SrLuFe₂O₅ (No. 123) by r2SCAN+rVV10 => atomic volume 11.9 Å^3/atom
chrome carbide (Cr₃C₂) (No. 127), under biaxial strain of +0.5% in the (110) plane by OFR2 => atomic volume 8.4 Å^3/atom; vs expt.: unstrained Cr3C2 (Pnma): volume = 9.02 Å³/atom (diffraction)
Ir4CuAl3 (Pmmm) by PBEsol => atomic volume 13.2 Å^3/atom
V₆WFe (No. 38) by r²SCAN => atomic volume 13.1 Å^3/atom
Ti₃V₂Mn₃ (No. 71) by PBEsol => atomic volume 12.8 Å^3/atom
Ti₄NiAg (No. 123), under biaxial strain of +1% in the (110) plane by HSE06 => atomic volume 15.9 Å^3/atom
CaScPb₆ (No. 123) by PBEsol => atomic volume 27.6 Å^3/atom
LiBaTeF (P4/nmm) by PET-MAD-S 1.6+D3(BJ) (machine-learned potential) => atomic volume 24.2 Å^3/atom